Computed values

cerium beryllium aluminum oxide Ce<sub>3</sub>Be<sub>3</sub>Al<sub>2</sub>O<sub>12</sub> (Ia-3d)
functional: HSE06
calculated band-gap energy: 3.26 eV

Ca<sub>5</sub>Al<sub>6</sub> intermetallic (Cmmm)
functional: r2SCAN, from the optical spectrum
Drude plasma frequency: 4.31 eV

Ti2Nb2C3N (R-3m), spin-orbit: if heavy
functional: anisotropic Eliashberg theory in r2SCAN
superconducting transition temperature from anisotropic Eliashberg theory in r2SCAN, including any correction for spin-orbit coupling: 8.9 K

carbon dioxide-V
functional: HSE06
calculated band-gap energy: 10.06 eV

Sr<sub>7</sub>LaPt<sub>2</sub> intermetallic (R-3m)
functional: r2SCAN
median-to-maximum ratio of the plasma frequencies along the three principal axes: 1
flat-surface absorptance averaged over the solar spectrum: 46 %
visible light transmittance of a film 10 nm thick: 54 %
LSPR quality factor −ε′/ε″ (λ = 633 nm): 0.64
reflectivity at 633 nm: 56 %
reflectance contrast between polarisations at 633 nm: 2 points

lanthanum thorium copper arsenide LaTh<sub>2</sub>CuAs<sub>4</sub> (I-42d)
functional: r2SCAN
ΔH<sub>f</sub>: -1.35 eV atom⁻¹

Zn4Al2Te5 (I41/amd), (001) surface
functional: r2SCAN+rVV10
E<sub>surf</sub>: 0.51 J m-2

yttrium palladium oxide YPd<sub>3</sub>O<sub>4</sub> (Pm-3n)
functional: PBEsol
magnetic moment: 0.00 μB per atom

zinc titanium oxide Zn<sub>2</sub>Ti<sub>3</sub>O<sub>8</sub> (C2/m)
functional: r2SCANh
ΔH<sub>f</sub>: -2.81 eV atom⁻¹

calcium lead sulfide CaPbS<sub>2</sub> (I4<sub>1</sub>/amd)
functional: r2SCAN, without spin-orbit coupling, averaged at 300 K
⟨m<sub>h</sub>*⟩: 0.29 m₀

indium tin nitride In<sub>3</sub>SnN<sub>4</sub> (P-43m)
functional: r2SCAN, from the Fermi surface
average plasma frequency: 3.43 eV

VSiO<sub>4</sub> (Cmcm)
functional: r2SCAN
shear elastic modulus: 83 GPa
Young's modulus (Y): 203 GPa

copper mercury oxide CuHg<sub>3</sub>O<sub>4</sub> (C2/c), temperature: 300
functional: Boltzmann equation in PET-OMat, on a structure that the potential relaxed and DFT didn't
relative coherence contribution to the lattice thermal conductivity at room temperature (BTE, machine-learned potential): 27.00 %
proportion of heat-carrying phonon scattering due to 4-phonon interactions at room temperature (Peierls-Boltzmann equation, machine-learning force field): 23.0 %
MLIP-BTE mean free path Λ<sub>50</sub> at 50% thermal conductivity accumulation at room temperature: 4.2 nm
phonon thermal conductivity along a at room temperature from the BTE with MLIP force constants: 1.17 W/(m K)
b-axis lattice thermal conductivity at room temperature (machine-learned interatomic potential, phonon BTE): 1.15 W/(m K)
c-axis phonon thermal conductivity κ<sub>ph</sub> at room temperature (Boltzmann transport equation, MLFF): 1.28 W/(m K)

cadmium pyroborate (P-1)
functional: HSE06
cell volume per atom: 11.8 A^3/atom
measured: volume = 11.68 Å³/atom (293 K, diffraction)

barium cobalt nitride BaCoN (Pnma)
functional: r2SCAN
B<sub>0</sub>: 61 GPa

CaDy3Ni6P6O2 (P4mm)
functional: LDA
remark: 4f moments left out
magnetic moment: 0.00 μB per atom